Computed values

At the PBE level, v_Zr⁰ in rutile-type zirconia (supercell size: 24 atoms) shows a mean outward relaxation of the nearest neighbours around the defect of 0.235 Å and a max. displacement of host atoms of 0.553 Å.
At the PBEsol level, Sn_Nb (site 2 of 2) in TaNbN (space group Cm, no. 8) (11.1% Sn doping) shows a unit-cell parameter a of 5.316 Å, a cell length b of 9.171 Å, a lattice constant c of 4.918 Å, an average distance from the dopant site to its 3 nearest neighbors of 2.378 Å and a per-atom volume change ΔV/V0 of 1.300 %.
At the LDA level, v_As⁰ (next to 3 Al and 1 Ga) in GaAl3PAs3 (space group Pm, no. 6) (32-atom host supercell, chemical potentials taken from the elemental phases) (remark: doubtful: it includes the strain energy of another functional's geometry) shows an E_f of 3.83 eV.
At the PET-OMat-S+D3(BJ) (machine-learned potential) level, the (001) surface of ZrGeO4 (space group I41/a) (7.9 Å film) shows a surface energy per unit area of 1.21 J m-2.
At the PBE level, the (100) surface of tetragonal SrTiO3 (space group I4/mcm) (11.0 Å film) (remark: doubtful: it includes the strain energy of another functional's geometry) shows a surface energy per unit area of 0.91 J m-2.
According to SevenNet-0 (machine-learned potential), Sr2Ba2IrRhO8 (space group Amm2, no. 38) has a ΔHf of -1.95 eV atom⁻¹.
At the PBE level, LaMn2Ge2 (space group I4/mmm, no. 139) shows a DOS near EF (about ±0.2 eV) of 0.673 states/eV per atom, a degree of spin polarisation around EF of -34.13 % and a largest atomic spin magnetic moment of 2.206 Bohr magnetons. In experiments on LaMn2Ge2 (I4/mmm), the ordered moment is 3 μB (for Mn, 2 K, neutron diffraction).
According to PBEsol, the (010) surface of Zn2NCl (space group Pna21) (10.9 Å film) has a surface energy per unit area of 0.77 J m-2.
According to PBE, Pd_Cu in CoCuSi4 (space group R-3m, no. 166) (site fraction 1/4) has a unit-cell parameter a of 3.887 Å, a lattice constant c of 19.17 Å, an average distance from the dopant site to its 8 nearest neighbors of 2.472 Å and a per-atom volume change ΔV/V0 of 1.159 %.
At the rev-vdW-DF2 level, a two-dimensional crystal of boron nitride (BN) (space group Fmm2, no. 42) (4-layer-thick film) shows a CBM effective mass of 0.42 m₀.
At the LDA level, W2Mo2S5Se3 (space group Cm) (remark: doubtful: it includes the strain energy of another functional's geometry) shows a ΔHf of -0.90 eV atom⁻¹.
At the RPBE level, the (0001) surface of 4H-Cu (space group P63/mmc) (4.1 Å film) shows a work function φ of 4.65 eV. As measured, Cu (Fm-3m) has a work function of 4.7 eV (approximate value, photoelectric).
At the PBEsol level, the (010) surface of tin monosulfide (SnS) (space group Pnma, no. 62) (t_film = 4.0 Å) shows an ionisation energy of 5.17 eV. Experiment gives SnS (Pnma) an ionisation energy of 4.71 eV (single crystal, 300 K, XPS).
At the PBE level, a neutral O interstitial in hcp Ru (space group P63/mmc) (36-atom cell, from the pure elements) shows an E_f of 2.09 eV.
According to PBE, a (10-10) film of FeSi (about 7 Å thick, with Pb for the outermost Si) has a work function φ of 4.26 eV.
According to MS2, the (10-10) surface of magnesium telluride (MgTe) (space group P6422, no. 181) (t_film = 14.2 Å) (remark: doubtful: it includes the strain energy of another functional's geometry) has a surface energy per unit area of 0.42 J m-2.
According to LDA, the (001) surface of yttrium niobate (YNbO4) (space group P2/c, no. 13) (t_film = 10.5 Å) has an ionisation energy of 7.26 eV.
According to PBEsol, a (100)-oriented CoNiAl2 surface (space group Pmma, no. 51) (t_film = 4.0 Å) has a work function φ of 4.77 eV.
At the PBE level, WNbSi4 (space group C2/m) shows a unit-cell parameter a of 8.669 Å, a cell length b of 3.254 Å and a lattice constant c of 6.518 Å.
According to r2SCAN, digallium pentatelluride (Ga2Te5) (space group I4/m, no. 87) has a computed energy gap of 1.33 eV. Measurements on Ga2Te5 (I4/m) find a smallest direct gap of 1.36 eV (film, optical absorption corrected for scattering).
At the HSE06@PBE level, v_Si⁰ in GeSiO4 (space group C2221, no. 20) (supercell size: 24 atoms) shows a computed energy separation between the highest filled and lowest empty states of 2.759 eV, a net spin magnetisation per cell of 4 Bohr magnetons and a largest atomic spin magnetic moment of 0.594 Bohr magnetons.
At the PBE+D3(BJ) level, WSSe (space group P-3m1, no. 164) shows a CBM effective mass of 0.49 m₀.
According to PBE, a (10-10)-oriented hexagonal-diamond germanium surface (space group P63/mmc, no. 194) (slab thickness 6.9 Å, H-passivated) has an E_vac − E_CBM of 3.00 eV.
At the LDA level, v_Ge⁰ (next to 2 Se and 1 Te) in Ge4SSe2Te (space group Pm, no. 6) (32-atom host supercell, chemical potentials taken from the elemental phases) shows an E_f of 1.01 eV.
At the PBEsol level, a (11-20)-oriented In2GaAlSb4 surface (space group P3m1, no. 156) (t_film = 4.5 Å) shows an ionisation energy of 5.14 eV.
At the PBEsol level, a (001)-oriented GeSi3 surface (space group P2/m, no. 10) (slab thickness 6.8 Å, H-passivated) shows an ionisation energy of 4.61 eV.
At the PBE level, a neutral Bi vacancy in La4BiSb (space group I4mm) (30-atom cell, from the pure elements) shows an E_f of 3.73 eV.
According to PBE, a (100)-oriented PbSiGe2 surface (space group Pmn21, no. 31) (t_film = 6.3 Å) (remark: doubtful) has a DOS near EF (about ±0.2 eV) of 0.259 states/eV per atom.
At the PBE+D3(BJ) level, H_i⁰ in W2SeTe3 (space group Pm, no. 6) (supercell size: 24 atoms) shows a DOS near EF (about ±0.4 eV) of 0.319 states/eV per atom.
According to r2SCAN, CoIr2Si6 (space group Immm, no. 71) has a ΔHf of -0.48 eV atom⁻¹.
According to r2SCAN, the (100) surface of Z phase (NbCrN) (t_film = 4.5 Å) (remark: doubtful: it includes the strain energy of another functional's geometry) has a surface energy per unit area of 3.35 J m-2.
According to PBEsol, a (100)-oriented HfZrSi2 surface (space group Pmn21, no. 31) (t_film = 7.5 Å) has a surface energy per unit area of 2.07 J m-2.